Simulation summary

formula	space group	case	experiment	functional	remark	result
Au2InAl3	P-4m2	Ge_In, 1 in 4	-	r2SCAN+D3(BJ)	-	density of states within about 0.4 eV of the Fermi level 0.268 states/eV per atom
Au5Ag4In2	Pbam	V_Au^× (next to 8 Ag and 4 Au), 44-atom cell	-	EV93	-	density of states within about 0.4 eV of the Fermi level 0.290 states/eV per atom
LiWF6	Fm-3m	Na_Li, 1 in 4	-	BEEF-vdW	doubtful: the average over energy may be far from the value at the Fermi level itself, and can even change the other way	density of states within about 0.4 eV of the Fermi level 1.021 states/eV per atom
MgAuCu2	P4/mmm	-	-	AM05	-	density of states within about 0.4 eV of the Fermi level 0.307 states/eV per atom
Sc4CoRu3C8	I-42m	-	-	HISS	-	density of states within about 0.4 eV of the Fermi level 0.293 states/eV per atom; energy of mixing from ScRuC2 and ScCoC2 in the P4/nmm structure 2.816 meV/atom
Nb5Ge2Sb	I4/mcm	H_i^×, 32-atom cell	-	r2SCAN	-	density of states within about 0.4 eV of the Fermi level 0.534 states/eV per atom
CoSe	P-3m1	V_Se^×, 36-atom cell	-	rVV10	-	density of states within about 0.4 eV of the Fermi level 1.064 states/eV per atom; spin polarisation near the Fermi level -3.31 %; net spin moment of the cell 2.44 μB; largest spin moment on one atom 1.663 μB
Ba3Sc2TaO9	P-3m1	-	-	HSE06	-	density of states within about 0.4 eV of the Fermi level 0.437 states/eV per atom
Hf2Ge	I4/mcm	-	-	HISS	-	density of states within about 0.4 eV of the Fermi level 0.292 states/eV per atom
Hf9InGa26	I-4m2	-	-	PBEsol	-	density of states within about 0.4 eV of the Fermi level 0.276 states/eV per atom
CaCuO2	Cmmm	V_Cu^× (10-fold site), 32-atom cell	-	PBEsol	-	density of states within about 0.4 eV of the Fermi level 0.294 states/eV per atom
Ta2Pt2Se5Te3	P3m1	P_Se (site 5 of 5), 1 in 20	-	SCAN+rVV10	-	density of states within about 0.4 eV of the Fermi level 0.369 states/eV per atom
rhombohedral Cr2Se3	-	Co_Cr (site 2 of 3), 25% Co	-	LDA	-	density of states within about 0.4 eV of the Fermi level 0.666 states/eV per atom; spin polarisation near the Fermi level 34.83 %; net spin moment of the cell 9.011 μB; largest spin moment on one atom 2.660 μB
Hf2TaS3Se3	P3m1	neutral S-on-Hf antisite (site 1 of 2), 36-atom cell	-	HISS	-	density of states within about 0.4 eV of the Fermi level 0.186 states/eV per atom
Ba8Pd3P	R-3m	P_Pd^×, 24-atom cell	-	HSEsol	-	density of states within about 0.4 eV of the Fermi level 0.630 states/eV per atom
Sn2Ge3	Cm	V_Sn^× (site 4 of 4), 30-atom cell	-	r2SCAN	-	density of states within about 0.4 eV of the Fermi level 0.228 states/eV per atom
Sc3Ag3InSe8	R-3m	Sc_i^×, 30-atom cell	-	SCAN+rVV10	-	density of states within about 0.4 eV of the Fermi level 0.144 states/eV per atom
Sr4Sb3	I-43d	neutral Sb-on-Sr antisite, 28-atom cell	-	PBEsol+D3(BJ)	-	density of states within about 0.4 eV of the Fermi level 0.607 states/eV per atom
Ti3MoSi4	Cmc21	-	-	HSEsol	-	density of states within about 0.4 eV of the Fermi level 0.440 states/eV per atom
Mn2B	I4/mcm	O_B, 12.5% O	-	r2SCAN	-	density of states within about 0.4 eV of the Fermi level 0.944 states/eV per atom
TiCrC2	P63/mmc	V_C^×, 32-atom cell	-	PBEsol	-	density of states within about 0.4 eV of the Fermi level 0.372 states/eV per atom
hexagonal TiB2	-	As_Ti, 1 in 8	-	r2SCAN	-	density of states within about 0.4 eV of the Fermi level 0.156 states/eV per atom
UCu2Si2	I4/mmm	-	ordered moment 2 μB (for U, neutron powder diffraction)	HSE06	-	density of states within about 0.4 eV of the Fermi level 0.320 states/eV per atom; spin polarisation near the Fermi level 47.54 %; largest spin moment on one atom 2.478 μB
YHf3N4	P63/mmc	V_Hf^× (site 1 of 2), 48-atom cell	-	r2SCAN	-	density of states within about 0.4 eV of the Fermi level 0.239 states/eV per atom
HfCo2B2	I4/mmm	Rh_Co, 25% Rh	-	r2SCAN+SOC	-	density of states within about 0.4 eV of the Fermi level 0.377 states/eV per atom
TiRu3Al2	P4/mmm	Ru_Al^×, 24-atom cell	-	HSE06	-	density of states within about 0.4 eV of the Fermi level 0.384 states/eV per atom
Fe5Al	P4/mmm	Zn_Al, 1 in 4	-	PBEsol	-	density of states within about 0.4 eV of the Fermi level 1.149 states/eV per atom; spin polarisation near the Fermi level 10.41 %; net spin moment of the cell 38.03 μB; largest spin moment on one atom 2.207 μB
La2Pt4InSi3	C222	Ge_Si (4-fold site), 1 in 9	-	TM	-	density of states within about 0.4 eV of the Fermi level 0.513 states/eV per atom
LuCu2O4	I41/a	neutral Cu vacancy, 28-atom cell	-	r2SCAN+rVV10	-	density of states within about 0.4 eV of the Fermi level 0.172 states/eV per atom; spin polarisation near the Fermi level 24.79 %; net spin moment of the cell 0.999 μB; largest spin moment on one atom 0.517 μB
Ag17PdZn2Al4	I4mm	-	-	HISS	-	density of states within about 0.4 eV of the Fermi level 0.251 states/eV per atom
Ba6PdAu2Ag	R3	neutral Ba vacancy (site 2 of 2), 30-atom cell	-	HSE06	-	density of states within about 0.4 eV of the Fermi level 0.588 states/eV per atom
TaCoSi	Pnma	-	-	MS-PBEl	-	density of states within about 0.4 eV of the Fermi level 0.397 states/eV per atom